r2SCAN gives ScZnGe (P63/mmc) a mean atomic volume of 18 Å3/atom. r2SCAN gives CrRhZnGa (F-43m) a mean atomic volume of 14 Å3/atom. r2SCAN predicts that PrIr2B2 (Fddd) has a mean atomic volume of 15 Å3/atom. r2SCAN+rVV10 predicts that Cu2BeSnTe4 (I-4) has a mean atomic volume of 27 Å3/atom. r2SCAN gives La2PdAuZn4 (Amm2) a mean atomic volume of 20 Å3/atom. r2SCAN predicts that LiAgPa2O6 (R3) has a mean atomic volume of 14 Å3/atom. r2SCAN gives V2NiPt3 (Cmmm) a mean atomic volume of 14 Å3/atom. r2SCAN+U gives Li4Fe2O5 (Cmmm) a mean atomic volume of 9 Å3/atom. r2SCAN gives Rh5CuGa6 (Immm) a mean atomic volume of 14 Å3/atom. r2SCAN gives BaIrAl2 (R-3m) a mean atomic volume of 24 Å3/atom. r2SCAN gives NiMn2Te4 (Fd-3m) a mean atomic volume of 25 Å3/atom. r2SCAN gives Sc6CoAs2 (P-62m) a mean atomic volume of 20 Å3/atom. r2SCAN+U predicts that CdNiCl5 (C2/c) has a mean atomic volume of 24 Å3/atom. r2SCAN predicts that BaLa2GeN4 (Cmcm) has a mean atomic volume of 18 Å3/atom. r2SCAN gives La2AmO5 (C2/c) a mean atomic volume of 16 Å3/atom. r2SCAN+U gives FeP4O11 (P-1) a mean atomic volume of 13 Å3/atom. In the lab, FeP4O11 (P-1) shows a volume of 12.67 Å³/atom (293 K, diffraction).